First-principles data

Within rSCAN, a two-dimensional structure of Hf3SnSe4Te4 (remark: doubtful) is found to have a work function of 5.44 eV.

tetragonal ordered Cs0.5Rb0.5Cl (P4/mmm) (under biaxial strain of +2% in the (001) plane) was studied in HSE, where its computed band gap equals 5.90 eV.

monoclinic ordered Hf0.25Ti0.75O2 (P2) was studied in GGA-PBEsol, where its volume equals 10.6 Å³/atom.

Within SevenNet-l3i5 (machine-learned potential), monoclinic PbCd3Se2Te2 (Pm) is found to have a lowest optical phonon at the zone centre (negative if imaginary) of 10.97 cm⁻¹.

Within r²SCAN, tetragonal LaAu2Si2 (I4/mmm) (under biaxial strain of -0.5% in the (001) plane) is found to have a lattice constant a of 4.348 Å, a lattice constant c of 10.29 Å, a density of 10.05 g/cm³, a mean distance to the nearest neighbour of 2.636 Å, a shortest distance from Au to its first shell of neighbours of 2.581 Å and a longest distance from Au to its first shell of neighbours of 2.581 Å. Experiment gives unstrained LaAu2Si2 (I4/mmm) a = 4.337, c = 10.18 Å (diffraction).

monoclinic Ga3AlB2N6 (Cm) (under 2.5 GPa) was studied in r²SCAN (remark: doubtful), where its hole mass (harmonic mean over directions) equals 0.724 m_e.

orthorhombic NbSiO4 (Cmmm) was studied in GGA-PBE, where its computed band gap equals 0.00 eV.

Within r²SCAN, tetragonal ZrS (P4/nmm) is found to have a volume of 18.0 Å³/atom. When ZrS (P4/nmm) is measured, the volume is 19.88 Å³/atom (diffraction).